Formula, Space group, Theory, Result, experiment
Al3SbI6, Cm, hybrid DFT (HSE06), calculated lowest direct bandgap 2.10 eV, -
Ti2SnO6, Pbcn, hybrid DFT (HSE06), calculated lowest direct bandgap 4.11 eV; calculated band gap in the presence of spin-orbit coupling 3.94 eV; crystallographic density Dx 5.37 g/cm³; formation energy ΔEcp relative to the most competing phases 46 meV/atom, -
tin telluride (SnTe), I4/m, hybrid DFT (HSE06), calculated lowest direct bandgap 0.24 eV, "SnTe (rock-salt, Fm-3m): band gap = 0.3 eV (0 K, direct)"
cupric oxide (CuO), P-1, r2SCAN+U+rVV10, calculated lowest direct bandgap 1.32 eV, -
Ga3SbS6, R3, hybrid DFT (HSE06), calculated lowest direct bandgap 2.57 eV; calculated band gap in the presence of spin-orbit coupling 2.33 eV, -
NaSr2Y(CN2)4, P-1, DFT (r2SCAN), calculated lowest direct bandgap 3.74 eV; calculated band gap in the presence of spin-orbit coupling 3.75 eV, -
ordered Ga0.8Al0.2N, I-4m2, hybrid DFT (HSE06), calculated lowest direct bandgap 3.45 eV; calculated band gap in the presence of spin-orbit coupling 3.44 eV, "Ga0.8Al0.2N (alloy, P63mc): band gap = 3.81 eV (film, photoluminescence peak); Ga0.8Al0.2N (alloy, wurtzite, P63mc): band gap = 3.88 eV (film, 295 K, optical transmission)"
Ba3GaSb3, Cmce, hybrid DFT (HSE06), calculated lowest direct bandgap 0.66 eV; calculated band gap in the presence of spin-orbit coupling 0.46 eV, -
Mg6Al2O9, P-31m, hybrid DFT (HSE06), calculated lowest direct bandgap 6.69 eV, -
BiOS, I4/mmm, hybrid DFT (HSE06), calculated lowest direct bandgap 1.75 eV, -
Zn2SiO4, R-3, hybrid DFT (HSE06), calculated lowest direct bandgap 4.87 eV, band gap = 5.4 eV (willemite)
rutile titanium dioxide, -, hybrid DFT (HSE06), calculated lowest direct bandgap 3.38 eV, smallest direct gap = 3.2 eV (rutile)
Ba3Si2O7, R-3c, hybrid DFT (HSE06), calculated lowest direct bandgap 3.66 eV, -
KCoO2, P63/mmc, DFT (r2SCAN), calculated lowest direct bandgap 1.91 eV, -
BiMgO(PO4), P21/c, hybrid DFT (HSE06), calculated lowest direct bandgap 5.47 eV; calculated band gap in the presence of spin-orbit coupling 4.77 eV, -
ZrSnN2, P2/m, hybrid DFT (HSE06), calculated lowest direct bandgap 1.74 eV; crystallographic density Dx 5.19 g/cm³, -
CuInZrS3, Cmcm, hybrid DFT (HSE06), calculated lowest direct bandgap 1.15 eV; calculated band gap in the presence of spin-orbit coupling 1.14 eV, -
Li4CdGe2Te2Se5, P1, hybrid DFT (HSE06), calculated lowest direct bandgap 2.48 eV; calculated band gap in the presence of spin-orbit coupling 2.32 eV, -
MgZnO2, I-42d, hybrid DFT (HSE06), calculated lowest direct bandgap 3.76 eV, "MgZnO2 (alloy, P63mc): band gap = 4.5 eV (film)"
KNa2BiO4, P2/c, hybrid DFT (HSE06), calculated lowest direct bandgap 2.62 eV; calculated band gap in the presence of spin-orbit coupling 2.58 eV, -
Ba3SrTe2Se2, Pm, hybrid DFT (HSE06), calculated lowest direct bandgap 2.39 eV; calculated band gap in the presence of spin-orbit coupling 2.13 eV, -
InVF3, Pm-3m, hybrid DFT (HSE06), calculated lowest direct bandgap 2.23 eV, -
HgCdOSe, Pca21, hybrid DFT (HSE06), calculated lowest direct bandgap 0.34 eV; calculated band gap in the presence of spin-orbit coupling 0.16 eV, -
luzonite Ga0.75Al0.25As, P-43m, hybrid DFT (HSE06), calculated lowest direct bandgap 1.74 eV; calculated band gap in the presence of spin-orbit coupling 1.63 eV, "Ga0.75Al0.25As (alloy, F-43m): band gap = 1.81 eV (film, 300 K, direct, reflectivity)"